Calculated properties

With DFT-LDA, we obtain for the (010) surface of IrSnTe4 [C2/m] (8.2 Å film) a calculated bandgap energy of 0.00 eV.
Calculations on In2Ga6As7Sb [Cm] with r2SCANh yield a calculated bandgap energy of 0.86 eV.
With hybrid DFT (HSE06), we obtain for Pt4Ru4Mo4W3Ta [Immm] a calculated bandgap energy of 0.00 eV.
Calculations on In2TeSe [P-3m1] with evGW0@r2SCAN yield a calculated bandgap energy of 1.16 eV.
Calculations on the (010) surface of Y2NiGe6 [Amm2] (7.9 Å film) with DFT-LDA yield a calculated bandgap energy of 0.00 eV.
Calculations on the (010) surface of MgZn4O5 [Immm] (4.3 Å film) with DFT (r2SCAN) yield a calculated bandgap energy of 1.71 eV. In experiments on Mg0.2Zn0.8O (wurtzite, P63mc), the band gap is 3.58 eV (film, 300 K, UV-Vis transmittance and reflectance).
With DFT (PBEsol), we obtain for the (101) face of Ca4Ba3 [I4/mmm] (9.2 Å slab) a calculated bandgap energy of 0.00 eV.
Calculations on Cu2Ce2Mg [P4/mbm] with LDA (VWN) yield a calculated bandgap energy of 0.00 eV.
Calculations on the (100) face of TiZr2O6 [P4_2/mnm] (9.5 Å slab) with HISS yield a calculated bandgap energy of 5.49 eV.
With r2SCAN+rVV10, we obtain for the (010) face of PbHfCa2O6 [P2_1/c] (11.6 Å slab) a calculated bandgap energy of 2.37 eV.
Calculations on CoFeTe4 [P2/m] with r2SCAN+rVV10 yield a calculated bandgap energy of 0.00 eV.
With HSE12s, we obtain for the (11-20) face of Zn2MgSrGe2 [P-3m1] (10.7 Å slab) a calculated bandgap energy of 0.00 eV.
With hybrid DFT (HSE06), we obtain for the (010) face of NbTaP2 [Pc] (4.7 Å slab) a calculated bandgap energy of 0.00 eV.
With hybrid DFT (HSE06), we obtain for Ag4Cu4Rh [I4/mmm] a calculated bandgap energy of 0.00 eV.
Calculations on the (110) face of CuCaAs [I4_1md] (7.2 Å slab) with DFT-LDA yield a calculated bandgap energy of 0.35 eV.
Calculations on the (11-20) face of calcium zirconium oxide [R3c] (5.6 Å slab) with hybrid DFT (HSE06) yield a calculated bandgap energy of 4.89 eV.